DFT results

When CuAgRb$_2$Cl$_6$ [Fm$\bar{3}$m, #225] is calculated with r2SCAN+rVV10, the density is 3.85 g/cm³, the energy above competing phases is 3 meV/atom, the cohesive energy is 3.09 eV/atom and the states at Fermi level is 0.24 per eV per atom.
When Cu$_3$Dy$_3$Sb$_4$ [I$\bar{4}$3d, #220] is calculated with DFT (PBE), the density is 8.78 g/cm³ and the energy above competing phases is -27 meV/atom.
We ran r2SCAN meta-GGA on HfZrN2 [P63/mmc] (no spin) and found that its density is 10.45 g/cm³, its cohesive energy is 7.32 eV/atom and its states at Fermi level is 0.15 per eV per atom.
We ran r2SCAN meta-GGA on Tl2Ba2CuO6 [I4/mmm] and found that its formation energy is -1.60 eV/atom.
When FeCaO$_2$Br [P4mm, #99] is calculated with the learned potential PET-OMATPES, at its own relaxed structure and not DFT's, the volume in a learned potential, at its own relaxed structure is 17.27 Å³ per atom, the formation energy in a learned potential, at its own relaxed structures is -2.043 eV per atom and the energy above rivals in a learned potential, at its own relaxed structures is 127 meV per atom.
When MnLaSrO$_4$ [I4mm, #107] is calculated with r2SCAN+U (remark: the magnetic order is undecided), the magnetisation is 0.49 T, the size of the spin polarisation at Fermi level is 100 % and the lead of parallel spins over the best other order is 2 meV per magnetic atom.
We ran r2SCAN+rVV10 on BaBiF6 [P-1] and found that its density is 6.56 g/cm³, its energy above competing phases is 41 meV/atom and its cohesive energy is 4.32 eV/atom.
When Zn$_2$CuNi [I4/mmm, #139] is calculated with r2SCAN meta-GGA, the calculated band gap is 0.00 eV.
When SnBr$_2$ (tin(II) bromide) [Pnnm, #58] is calculated with r2SCAN+rVV10, the density is 4.47 g/cm³, the energy above competing phases is 55 meV/atom and the cohesive energy is 2.92 eV/atom. Experimentally, SnBr2 (Pnma) has a density of 4.92 g/cm³ and a cohesive energy of 193 kcal/mol (298 K).
When KTi3Cl6 [R-3] is calculated with r2SCAN+rVV10, the formation energy is -1.78 eV/atom.
We ran r2SCAN+rVV10 on SrLiAs [P$\bar{6}$2m, #189] and found that its volume is 23.8 Å³/atom. Experiment gives SrLiAs (Pnma) a volume of 23.13 Å³/atom (295 K, diffraction).
We ran r2SCAN meta-GGA on tulameenite (CuPt$_2$Fe) and found that its formation energy is -0.31 eV/atom.
We ran r2SCANh on Pb2ZnWO6 [C2] and found that its calculated band gap is 3.76 eV.
We ran r2SCAN+U on NaCrO$_6$S [C2/m, #12] (remark: the magnetic order is undecided) and found that its net magnetic moment is 0.11 μB/atom.
We ran r2SCAN meta-GGA on α-magnesium sulfate and found that its calculated band gap is 6.59 eV.
When NaMnOF [P3m1] is calculated with r2SCAN+U, the gain of the lowest order found, collinear or not, over the try's own is 12.7 meV per magnetic atom, the gain of a non-collinear order with the crystal held is 16.0 meV per magnetic atom, the angle between the nearest spins that lie on no one line is 120 °, the gain of a non-collinear order over the lowest collinear one is 12.7 meV per magnetic atom, the gain of a non-coplanar order over the lowest flat or collinear one is 0.0 meV per magnetic atom and the lead of the lowest order, collinear or not, over parallel spins is 135 meV per magnetic atom.